DFT results

DFT (r2SCAN) run on RbPb₂PBr₂ [P6̄m2] finished: theoretical largest energy gap near the Fermi level = 0.559 eV, theoretical ε(lowest unoccupied) − ε(highest occupied) = 0.559 eV
DFT (r2SCAN) run on hafnium zirconium titanium oxide (HfZrTi₂O₈) [Pmm2], Oᵢ⁰ defect, simulation box of 48 atoms (remark: doubtful: the cells may differ in a second way, such as a distortion that only some of them made, so their differences needn't come from the stated change) finished: theoretical largest energy gap near the Fermi level = 2.803 eV, theoretical ε(lowest unoccupied) − ε(highest occupied) = 2.803 eV
PBE+D3(BJ) run on Al4Se3S [P3m1], under +3% of biaxial strain in the (0001) plane finished: theoretical largest energy gap near the Fermi level = 1.057 eV, theoretical ε(lowest unoccupied) − ε(highest occupied) = 1.057 eV
DFT-PBE run on NaNCO [R3m] finished: theoretical largest energy gap near the Fermi level = 4.435 eV, theoretical ε(lowest unoccupied) − ε(highest occupied) = 4.435 eV
PBE0 run on molybdenite (molybdenum disulfide) [P6₃/mmc], Fe_Mo defect, 1 out of 8 finished: theoretical largest energy gap near the Fermi level = 0.947 eV, theoretical ε(lowest unoccupied) − ε(highest occupied) = 0.947 eV, total spin magnetic moment of the cell = 2 Bohr magnetons, maximum atom-resolved spin moment = 2.943 Bohr magnetons
HSE06@PBE run on NaLiNb2O6 [R3] finished: theoretical largest energy gap near the Fermi level = 6.018 eV, theoretical ε(lowest unoccupied) − ε(highest occupied) = 6.018 eV
DFT-PBE run on manganese selenide [R3̄m], Al_Mn defect, 1 out of 14 finished: theoretical largest energy gap near the Fermi level = 0.228 eV, theoretical ε(lowest unoccupied) − ε(highest occupied) = 0.063 eV [experimental value: undoped MnSe (NaCl type, Fm-3m): band gap 2.5 eV]
PBEsol+D3(BJ) run on tin zinc oxide (Sn₂ZnO₃) [P2₁/m], Au_Zn defect, 1 out of 4 finished: theoretical largest energy gap near the Fermi level = 0.420 eV, theoretical ε(lowest unoccupied) − ε(highest occupied) = 0.000 eV
hybrid DFT (HSE06) run on In₃P₂As [P3m1] finished: theoretical largest energy gap near the Fermi level = 0.967 eV, theoretical ε(lowest unoccupied) − ε(highest occupied) = 0.967 eV
HSE06@PBE run on lead tin iodide (Pb₂SnI₆) [P3m1], Al_Pb defect (site 2 of 2), 1 out of 8 finished: theoretical largest energy gap near the Fermi level = 1.252 eV, theoretical ε(lowest unoccupied) − ε(highest occupied) = 0.637 eV
vdW-DF-cx run on RbAuSe [Cmcm], under +1.5% of biaxial strain in the (001) plane finished: theoretical largest energy gap near the Fermi level = 1.760 eV, theoretical ε(lowest unoccupied) − ε(highest occupied) = 1.760 eV
vdW-DF2 run on magnesium cadmium zinc sulfide (Mg₂CdZnS₄) [R3m] finished: theoretical largest energy gap near the Fermi level = 2.069 eV, theoretical ε(lowest unoccupied) − ε(highest occupied) = 2.069 eV
PBE+D3(BJ) run on magnesium orthotellurate [R3̄] finished: theoretical largest energy gap near the Fermi level = 3.151 eV, theoretical ε(lowest unoccupied) − ε(highest occupied) = 3.151 eV
revTPSS run on CaAs₂O₆ [P3̄1m], Sn_As defect, 1 out of 6 finished: theoretical largest energy gap near the Fermi level = 3.679 eV, theoretical ε(lowest unoccupied) − ε(highest occupied) = 0.000 eV
HSE06@PBE run on t-hafnium oxide, with +2.25% equibiaxial strain applied parallel to (001) finished: theoretical largest energy gap near the Fermi level = 6.162 eV, theoretical ε(lowest unoccupied) − ε(highest occupied) = 6.162 eV [experimental value: unstrained HfO2 (monoclinic, P21/c): band gap 5.8 eV]
HSE06@PBE run on lanthanum yttrium oxide [Cm] finished: theoretical largest energy gap near the Fermi level = 5.816 eV, theoretical ε(lowest unoccupied) − ε(highest occupied) = 5.816 eV
DFT-PBE run on kyanite (Al₂SiO₅) [P1̄], Ge_Si defect (site 2 of 2), 1 out of 4 finished: theoretical largest energy gap near the Fermi level = 5.133 eV, theoretical ε(lowest unoccupied) − ε(highest occupied) = 5.133 eV [experimental value: undoped Al2SiO5 (kyanite, P-1): band gap 9.4 eV (300 K, normal-incidence specular reflectance)]
HSEsol run on HfSnS₂Se₂ [P3m1], V_S⁰ defect (next to 3 Hf), simulation box of 24 atoms (remark: doubtful: the moment doesn't fit the electron count, so bands are partly filled on this k-mesh) finished: theoretical largest energy gap near the Fermi level = 0.331 eV, theoretical ε(lowest unoccupied) − ε(highest occupied) = 0.000 eV, total spin magnetic moment of the cell = 1.5 Bohr magnetons, maximum atom-resolved spin moment = 0.191 Bohr magnetons
r2SCAN+D4 run on GaSb [P3m1] finished: theoretical largest energy gap near the Fermi level = 0.419 eV, theoretical ε(lowest unoccupied) − ε(highest occupied) = 0.419 eV [experimental value: GaSb (sphalerite, F-43m): band gap 0.72 eV (at Γ)]
DFT-PBEsol run on SnGeSi₄N₈ [R3m], V_N⁰ defect (next to 3 Si and 1 Sn), simulation box of 28 atoms finished: theoretical largest energy gap near the Fermi level = 0.617 eV, theoretical ε(lowest unoccupied) − ε(highest occupied) = 0.000 eV
DFT (LDA) run on zinc aluminate spinel [Fd3̄m] finished: theoretical largest energy gap near the Fermi level = 4.139 eV, theoretical ε(lowest unoccupied) − ε(highest occupied) = 4.139 eV
DFT-PBEsol run on SnGe₂N₄ [Cc] finished: theoretical largest energy gap near the Fermi level = 0.860 eV, theoretical ε(lowest unoccupied) − ε(highest occupied) = 0.860 eV
PW91 run on aluminum nitride, C_N defect, 1 out of 18 finished: theoretical largest energy gap near the Fermi level = 3.495 eV, theoretical ε(lowest unoccupied) − ε(highest occupied) = 0.264 eV [experimental value: undoped AlN (hexagonal, P63mc): band gap 6.28 eV (0 K)]
hybrid DFT (HSE06) run on spinel cadmium chromium selenide finished: theoretical largest energy gap near the Fermi level = 1.262 eV, theoretical ε(lowest unoccupied) − ε(highest occupied) = 1.262 eV, maximum atom-resolved spin moment = 3.172 Bohr magnetons [experimental value: band gap 1.3 eV (300 K)]
DFT (r2SCAN) run on macedonite (lead titanate) finished: theoretical largest energy gap near the Fermi level = 2.149 eV, theoretical ε(lowest unoccupied) − ε(highest occupied) = 2.149 eV
DFT-PBE run on lithium bromide [I4/mmm], Te_Br defect, 1-in-16 doping, with +2% equibiaxial strain parallel to (001) finished: theoretical largest energy gap near the Fermi level = 3.560 eV, theoretical ε(lowest unoccupied) − ε(highest occupied) = 0.000 eV [experimental value: undoped LiBr (NaCl structure, Fm-3m): band gap 7.6 eV]
DFT (r2SCAN) run on Ga₃PAs₂ [P3m1], Bi_As defect (site 1 of 2), 12.5% bismuth-substituted, +0.5% equibiaxial strain in (0001) ∥ cubic {111} finished: theoretical largest energy gap near the Fermi level = 0.658 eV, theoretical ε(lowest unoccupied) − ε(highest occupied) = 0.658 eV
HSEsol run on ordered Mg₀.₅Zn₀.₅O [P3m1], Cu_Mg defect (site 1 of 3), 1 out of 9 (remark: doubtful) finished: theoretical largest energy gap near the Fermi level = 2.729 eV [experimental value: Mg0.5Zn0.5O (alloy, P63mc): band gap 4.5 eV (film)]
hybrid DFT (HSE06) run on MgAgAs-type ScAuSn, Y_Sc defect, Y doping level: 25% finished: theoretical largest energy gap near the Fermi level = 0.313 eV, theoretical ε(lowest unoccupied) − ε(highest occupied) = 0.313 eV
PBEsol+D3 run on Mg3H4O5 [P-3m1], neutral H vacancy (site 1 of 2), 48-atom cell finished: theoretical largest energy gap near the Fermi level = 3.719 eV, theoretical ε(lowest unoccupied) − ε(highest occupied) = 0.000 eV
DFT-PBE run on stannite copper cadmium tin sulfide [I4̄2m] finished: theoretical largest energy gap near the Fermi level = 0.622 eV, theoretical ε(lowest unoccupied) − ε(highest occupied) = 0.000 eV [experimental value: band gap 1.38 eV]
DFT (LDA) run on yttrium scandium indium nitride (YSc₂In₂N₅) [R3̄m], C_N defect (next to 3 Sc and 3 Y), C doping level: 6.67% finished: theoretical largest energy gap near the Fermi level = 0.348 eV, theoretical ε(lowest unoccupied) − ε(highest occupied) = 0.000 eV